Computed values

Calculations on NiPtCoFe (Pmmm) with vdW-DF-cx yield a total magnetic moment per atom of 1.4 μ_B/atom. Experimentally, Fe0.25Co0.25Ni0.25Pt0.25 (alloy, Fm-3m) has a saturation moment per atom of 1.464 μB (magnetization isotherm at 50 K).